Calculated properties

DFT (r2SCAN) predicts that PtCu4 in R-3m (+1.5% biaxial strain in the (0001) plane) has an electronic DOS in a window of about ±0.2 eV centered on the Fermi energy of 0.331 states/eV per atom and a half-trace of the in-plane stress tensor (compression negative) of 4.810 GPa.

DFT (PBEsol) predicts that MgZn4O5 in I-4m2 (+1% biaxial strain in the (110) plane) has a lattice strain perpendicular to the (110) planes of -1.542 %.

HSE06@PBE predicts that zinc-blende hafnium carbide (-1.5% uniaxial strain along [001]) has a calculated direct gap Eg,dir of 0.919 eV.

DFT-LDA predicts that NaBaZrBiO6 in F-43m has a CBM effective mass of 0.35 m₀.

LDA (VWN) predicts that RhCo3Pt in R3m (+1.6% biaxial strain in the (0001) plane) has an electronic DOS in a window of about ±0.2 eV centered on the Fermi energy of 1.363 states/eV per atom, a spin polarization P close to the Fermi level of -28.49 % and a largest single-site spin moment (m_max) of 1.768 μ_B.

PET-OMAD-S (machine-learned potential) predicts that TaNbRu2 in P4/mmm (+1.5% biaxial strain in the (001) plane) has an elastic strain energy of 5.977 meV/atom and a half-trace of the in-plane stress tensor (compression negative) of 3.807 GPa.

LAK gives CaRh2 in Fd-3m (at 10 GPa) a calculated band gap of 0.0 eV. When CaRh2 (C15, Fd-3m) at ambient pressure is measured, the band gap is 0 eV (a metal, no gap).

DFT (PBEsol) predicts that Ta4Co7Cu in C2/m (+1% biaxial strain in the (100) plane) has an a of 8.084 Å, a cell parameter along the b axis of 4.788 Å, a unit-cell parameter c of 8.284 Å, a density of 13.23 g/cm³, an average nearest-neighbour interatomic distance of 2.466 Å and a shortest center-to-vertex distance in the Cu coordination polyhedron of 2.349 Å.

DFT (PBEsol) predicts that W3Mo2 in Fmmm (-1% biaxial strain in the (001) plane) has an a of 3.114 Å, a cell parameter along the b axis of 4.404 Å, a unit-cell parameter c of 22.46 Å, a density of 16.03 g/cm³, an average nearest-neighbour interatomic distance of 2.697 Å and a shortest center-to-vertex distance in the W coordination polyhedron of 2.697 Å.

r2SCAN+D3(BJ) gives LuYAl2O6 in Imm2 a calculated band gap of 5.1 eV.

DFT (PBEsol) gives ScGaN2 in P4/mmm a Hill-averaged shear modulus GH of 141.6 GPa, a VRH-averaged elastic modulus E of 346.5 GPa, an elastic stiffness coefficient c11 of 428.9 GPa, an elastic stiffness coefficient c12 of 70.26 GPa, an elastic stiffness coefficient c13 of 134.2 GPa and an elastic stiffness coefficient c33 of 348.0 GPa.

GFN1-xTB (tight binding) predicts that SnSi5 in P3m1 (remark: without LO-TO splitting) has an ω_max(Γ) of 467 cm⁻¹.

DFT (PBE) predicts that GeSiO4 in I41md has a density of 5.127 g/cm³, an average nearest-neighbour interatomic distance of 1.798 Å, an a of 6.173 Å, a unit-cell parameter c of 5.600 Å and an average nearest-neighbor distance at the 6-coordinate Ge site of 1.896 Å.

RPBE gives NaLiSb2F12 in R-3m (remark: doubtful) a direction-averaged hole mass mh (harmonic mean) of 4.956 m₀.

B3LYP+D3(BJ)-ATM predicts that a sheet of In4TeSeS2 (remark: doubtful) has a conduction band minimum below the vacuum level of 4.0 eV.

hybrid DFT (HSE06) predicts that CuTe2I in P21/c has a calculated band gap of 1.5 eV. In experiments on CuTe2I (P21/c), the optical gap is 1.2 eV (single crystal, 298 K, spectral reflectance).

DFT (PBEsol) gives K2PbSnH6 in P4/mmm an enthalpy of formation of 0.1 eV per atom.

HSE06@PBE gives Cs2PdI2F4 in C2/m a calculated band gap of 1.3 eV.

vdW-DF-cx gives Sb2AlGaN4 in Pm (remark: doubtful) a CBM effective mass of 0.86 m₀.

DFT-LDA predicts that Cd4S3Se in Pm has a direction-averaged hole mass mh (harmonic mean) of 0.280 m₀.

PBE+U predicts that CsPtFeF5 in Imma has an a of 6.932 Å, a cell parameter along the b axis of 7.616 Å and a unit-cell parameter c of 10.88 Å.

HSE06@PBE predicts that AlGaN2 in P4/mmm (+1% uniaxial strain along [110]) has a calculated direct gap Eg,dir of 3.298 eV.

PET-MAD-S 1.6 (machine-learned potential) gives YAl4N5 in R-3m a lowest ω_opt(Γ) (< 0 if imaginary) of 121.4 cm⁻¹.

hybrid DFT (HSE06) gives FeSi-type ruthenium monosilicide a calculated band gap of 0.7 eV. Measurements on it find a band gap of 0.31 eV (activated resistivity).

DFT (PBEsol) gives Ru2AlO4 in Fd-3m (remark: doubtful) an electronic DOS in a window of about ±0.4 eV centered on the Fermi energy of 0.538 states/eV per atom and a spin polarization P close to the Fermi level of -30.74 %.

SevenNet-l3i5 (machine-learned potential) predicts that TiMnGa2 in Cmmm (+2.25% biaxial strain in the (001) plane) has an elastic strain energy of 4.393 meV/atom and a half-trace of the in-plane stress tensor (compression negative) of 1.957 GPa.

AM05 gives RbTlSnF6 in P3m1 (on the lattice of CsTlSnF6) a CBM effective mass of 1.92 m₀.

SCAN gives IrRh2Al in P4/mmm (on the lattice of IrCo2Al) an electronic DOS in a window of about ±0.2 eV centered on the Fermi energy of 0.763 states/eV per atom and a mean Fermi velocity ⟨vF⟩ of 4.473 10⁵ m/s.

DFT (r2SCAN) predicts that In4P2AsSb in Cm has a compression modulus of 57 GPa.

DFT (PBEsol) predicts that CdZn3O4 in R3m has an enthalpy of formation of -1.4 eV per atom.

DFT (r2SCAN) predicts that Si7C in C2/m (+1.5% biaxial strain in the (001) plane) has a calculated band gap of 0.0 eV.

hybrid DFT (HSE06) predicts that CdHgZnS3 in P3m1 has a calculated direct gap Eg,dir of 1.607 eV.